ordered CdSn0.5Ge0.5N2 in I-4 by HSE06 hybrid DFT => effective mass of electrons 0.12 mₑ
AlZnAgS3 in Cm by GW (G0W0 from HSE06) => calculated direct band gap 3.010 eV
LiRbO in F-43m by DFT (PBEsol) => calculated Eg 1.76 eV
Zn2NiSr in R3m by rev-vdW-DF2+SOC => calculated Eg 0.00 eV
Ga6InSb7 in R3m by DFT (PBEsol) => lowest q = 0 optical phonon frequency ν_opt (minus sign if imaginary) 24.08 cm-1, κl,avg (300 K) 12.67 W/(m K), lattice contribution to the thermal conductivity normal to the c axis at room temperature 13.83 W/(m K), c-axis component of the lattice thermal conductivity tensor at room temperature 10.34 W/(m K), isotopically pure lattice thermal conductivity κ_pure at room temperature, averaged over x, y and z 12.86 W/(m K)
wurtzite magnesium selenide in P63mc, -1% equibiaxial strain in (0001) by DFT (PBEsol) (remark: without LO-TO splitting) => top zone-centre optical mode 295 cm-1
GaAl3InCuSe8 in R3m by DFT (PBEsol) => lowest q = 0 optical phonon frequency ν_opt (minus sign if imaginary) 65.82 cm-1
PdCoSrBaN in Imma by SG4 (remark: doubtful: the cell and its end members may not have kept one structure) => mixing energy relative to Sr2CoPdN and Ba2CoPdN in the P4/mmm structure 11.52 meV atom⁻¹
Al4CdRu3 in Pmmm by PET-MAD-S 1.6 (machine-learned potential) => mean atomic volume 14.2 Å³/atom
Ta2Co in I4/mcm, -1% biaxial strain in the (110) plane by HSE06 hybrid DFT => calculated Eg 0.00 eV [measured: unstrained Ta2Co (C16, I4/mcm): band gap 0 eV (a metal, no gap)]
tetragonal barium tungsten oxide, pressurized to 3 GPa by HSE03+SOC => calculated Eg 6.01 eV
Rb2K2AgF5 in C2/m by r2SCAN+SOC => formation energy per atom -2.52 eV/atom
Sn2TeSe2S4 in C2 by DFT-LDA => highest Γ-point phonon frequency of the simulation cell 308.9 cm-1
Sc3Sb2S in Immm by r2SCAN meta-GGA (remark: without LO-TO splitting) => top zone-centre optical mode 269 cm-1
PbSi2CGe2 in Imm2, with the lattice vectors of SnSi2CGe2 by BEEF-vdW => calculated Eg 0.00 eV
Sn2BeMgP2As2 in P1, +2% equibiaxial strain in (001) by HSE06 hybrid DFT => longest Be–X distance (X = first-shell neighbor) 2.336 Å, strain perpendicular to the (001) plane -1.868 %
AlZr4AsN2 in P-6m2 by DFT-LDA (remark: doubtful: it includes the strain energy of another functional's geometry) => formation energy per atom -1.59 eV/atom
FeNaS3 in R-3, +1% equibiaxial strain in (0001) by PET-MAD-S 1.6 (machine-learned potential) (remark: doubtful: it relaxed to a cell whose proportions differ from the given one's by over 8%; without LO-TO splitting) => top zone-centre optical mode 393 cm-1
ordered Sr0.5Ca0.5Si2 in P-3m1 by DFT (PBEsol) => basal-plane resistivity due to electron-phonon scattering at room temperature 18.64 μΩ cm, c-axis resistivity due to electron-phonon scattering at room temperature 34.71 μΩ cm, λep 0.229, electron mean free path λ (300 K) 14.69 nm
NiV5 in Cmmm, pressurized to 1.5 GPa by PET-OMat-S (machine-learned potential) => lowest q = 0 optical phonon frequency ν_opt (minus sign if imaginary) 145.2 cm-1
Ga3AlN2P2 in Cmm2 by MS1 => formation energy per atom -0.36 eV/atom
RuTi5 in Cmmm by r2SCAN meta-GGA => mean atomic volume 16.3 Å³/atom
Bi3SbSe2Te4 in R3m, uniaxially strained by -0.75% along [1-100] by rVV10 (remark: without LO-TO splitting) => top zone-centre optical mode 160 cm-1
Mg4Sn3GeSb8 in P1 by PET-OMAD-S (machine-learned potential) => mean atomic volume 33.5 Å³/atom
InZrSi2 in P4/mmm by HSE06 hybrid DFT (remark: doubtful) => average vF 6.510 10⁵ m/s
SiO2 in P21 by MS0 => calculated direct band gap 6.219 eV [measured: SiO2 (P42/mnm): optical gap 8.75 eV (single crystal, 290 K, optical absorption threshold)]
hexagonal tantalum diboride by r2SCAN meta-GGA => electronic density of states near the Fermi level (within about 0.2 eV) 0.337 states/eV per atom, average vF 8.952 10⁵ m/s
AuAgBa2Sb2 in P-6m2 by DFT (PBEsol) => electronic density of states near the Fermi level (within about 0.2 eV) 0.097 states/eV per atom, shear modulus (VRH average) 29.30 GPa, VRH Young's modulus 73.22 GPa, elastic stiffness constant C11 112.5 GPa, elastic stiffness constant C12 42.98 GPa, elastic stiffness constant C13 25.72 GPa
NaMgAsO4 in I-4, at 20 GPa by SCAN+rVV10 => mean atomic volume 11.0 Å³/atom
Sr2SeTe in R3m by DFT (PBEsol) => formation energy per atom -1.82 eV/atom
CaMgZn2In in I-4m2 by SG4 => mean atomic volume 21.7 Å³/atom
Mg2SiSe4 in Fd-3m by r2SCAN meta-GGA => formation energy per atom -0.94 eV/atom